Calculated properties

HgCsSbS$_{3}$ (Cmc2$_{1}$, #36) by PET-OMat-S (machine-learned potential) => volume 31.6 Å³/atom
diamond-cubic Ge by GFN1-xTB (tight binding) => volume 24.4 Å³/atom; vs measured: volume 22.63 Å³/atom (298 K, diffraction)
AlB2-type ZrB$_{2}$ by SevenNet-l3i5 (machine-learned potential) => volume 10.4 Å³/atom; vs measured: volume 10.18 Å³/atom (diffraction)
3C-SiC (F$\bar{4}$3m, #216) by DFT (PBEsol) => volume 10.3 Å³/atom; vs measured: volume 10.35 Å³/atom (diffraction)
Ni$_{2}$Fe$_{3}$ (C2/m, #12) by EAM (force field) => volume 11.1 Å³/atom
ZnHgSe$_{2}$ (P3m1, #156) by Stillinger-Weber (force field) => volume 25.3 Å³/atom
HfBaS$_{3}$ (P3m1, #156) by DFT (PBEsol) => volume 24.4 Å³/atom
rhombohedral Al$_{4}$C$_{3}$ by PET-OMAD-S+D3(BJ) (machine-learned potential) => volume 11.2 Å³/atom; vs measured: volume 11.42 Å³/atom (diffraction)
Pt$_{4}$Pd$_{2}$Ge$_{3}$ (Amm2, #38) by PET-OMat-S (machine-learned potential) => volume 15.8 Å³/atom
FeCoNi (I4mm) by SevenNet-0 (machine-learned potential) (remark: doubtful: it relaxed to a cell whose proportions differ from the given one's by over 8%) => volume 10.9 Å³/atom
TaV3Zr4C4N4 (P3m1) by SevenNet-l3i5 (machine-learned potential) => volume 11.4 Å³/atom
Mo$_{3}$S$_{5}$Se (Cm, #8) by PBE+D3(BJ) => volume 17.6 Å³/atom
cubic WO$_{3}$ by DFT (PBEsol) => volume 13.6 Å³/atom; vs measured: WO3 (P21/c): volume 13.24 Å³/atom (diffraction)
Ni$_{3}$Fe$_{3}$CoMn (P$\bar{4}$m2, #115) by DFT (PBE) => volume 11.5 Å³/atom
CrRe$_{2}$ (P$\bar{3}$m1, #164) by MACE-MPA-0 (machine-learned potential) => volume 14.2 Å³/atom
CSi$_{3}$ (R3m, #160) by DFT (PBEsol) => volume 14.2 Å³/atom